Benchmark for La3Cd2As6 (C2/m)

Volume: expt.: 24.46 Å³/atom (293 K, diffraction) | calculated: r2SCAN 24.86 Å³/atom